{"formula": "HfNb₂Sn", "sg": "P2₁/m", "xc": "MACE-MPA-0 (machine-learned potential)", "cell volume per atom [Å^3/atom]": 20}
{"formula": "O₆Sr₂TaTi", "sg": "Fm3̄m", "xc": "v2-sregTM", "DOS near E_F (about ±0.4 eV) [states/eV per atom]": 0.207}
{"formula": "Bi₂OSr₄", "sg": "P2₁/m", "case": "neutral missing Sr atom (VSr) (site 3 of 3), 28-atom host supercell, chemical potentials taken from the elemental phases", "xc": "vdW-DF-C09", "remark": "doubtful: it includes the strain energy of another functional's geometry", "formation enthalpy [eV]": 3.7}
{"formula": "rhombohedral perovskite CuLaO₃", "case": "Ni-for-Cu substitution (NiCu), 1 in every 8 substituted", "xc": "DFT (PBEsol)", "DOS near E_F (about ±0.4 eV) [states/eV per atom]": 0.273}
{"formula": "PS₃Zn", "sg": "P1̄", "case": "ultrathin sheet, 2 layers thick", "xc": "rVV10", "computed VBM–CBM gap [eV]": 2.6, "experiment": "bulk PS3Zn (C2/m): band gap = 3.3 eV (optical absorption)"}
{"formula": "Ba₅SSe₃Te", "sg": "Imm2", "xc": "MACE-MPA-0 (machine-learned potential)", "shear sound speed (polycrystalline) [km s⁻¹]": 2.171, "θ_D^el [K]": 213.9}
{"formula": "Ba₃LiO₉Ru₂", "sg": "P3̄m1", "xc": "DFT (r2SCAN)", "lattice constant a [Å]": 5.675, "lattice constant c [Å]": 6.987}
{"formula": "GaAl7P8", "sg": "P3m1", "case": "neutral P vacancy (site 2 of 8), 48-atom cell", "xc": "WC", "remark": "doubtful: the moment doesn't fit the electron count, so bands are partly filled on this k-mesh", "cell spin magnetic moment [Bohr magnetons]": 0.875, "highest spin moment of any atom [Bohr magnetons]": 0.069}